Calculated properties

## rhombohedral GeTe
DFT (PBE) results
remark: doubtful
c-axis lattice parameter: 10.92 Å
experimental value: a = 4.156, c = 10.663 Å (rhombohedral)